Calculated properties

RbKMg2As2 [P4mm] by PET-OMat-S (machine-learned potential) → stiffness matrix element C44 11.98 GPa, isotropic Poisson ratio (VRH) 0.221, longitudinal sound velocity vl (polycrystalline) 3.787 km s⁻¹, transverse elastic wave velocity in the polycrystal 2.266 km s⁻¹, θD from the mean sound velocity 244.0 K
HP-Bi2O3 by HSE06 → lowest ω_opt(Γ) (< 0 if imaginary) -39.49 cm-1
LuMgNO [P4/mmm] by r²SCAN → electron band mass 0.24 m₀
MgAuCuSn [F-43m], at the lattice parameters of MgNiCuSn by HSE06 (remark: without LO-TO splitting) → maximum zone-center phonon frequency (no LO-TO splitting) 285 cm-1
K4CdBi2 [R-3m] by r²SCAN (remark: doubtful: it includes the strain energy of another functional's geometry) → E_f -0.49 eV atom⁻¹
YScAl2N4 [C2/m], +1.2% biaxial strain in the (010) plane by GGA-PBEsol → calculated band gap 0.71 eV
ZrTa5C6 [P-3m1] by HSE06 → calculated band gap 0.00 eV
rhombohedral NiF3 [R-3c] by r2SCAN+rVV10 → cell volume per atom 10.4 Å³ per atom
AlBAs2 [P-4m2], -0.5% biaxial strain in the (001) plane by GGA-PBEsol (remark: without LO-TO splitting) → maximum zone-center phonon frequency (no LO-TO splitting) 608 cm-1
PbO2 [C2/m] by HSE06 → calculated band gap 0.92 eV [measured: PbO2 (β, P42/mnm): optical gap 1.7 eV]
Cd3HgSSeTe2 [Amm2] by PET-OMAD-S (machine-learned potential) → transverse elastic wave velocity in the polycrystal 1.473 km s⁻¹, θD from the mean sound velocity 158.5 K
PtCu3 [Pm-3m] by HSE06 (remark: doubtful: it includes the strain energy of another functional's geometry) → E_f -0.19 eV atom⁻¹ [measured: formation enthalpy -43.19 kJ/mol (powder, direct synthesis calorimetry)]
Sr2Ag2Al [Immm] by PET-OMAD-S (machine-learned potential) → cell volume per atom 26.2 Å³ per atom
BeZn2Se3 [P3m1], at 1 GPa by HISS → lowest ω_opt(Γ) (< 0 if imaginary) 54.30 cm-1
Rb2LuScS4 [P2/m] by r²SCAN → E_f -2.07 eV atom⁻¹
AlB4P4Sb [I-4] by GGA-PBEsol (remark: without LO-TO splitting) → maximum zone-center phonon frequency (no LO-TO splitting) 730 cm-1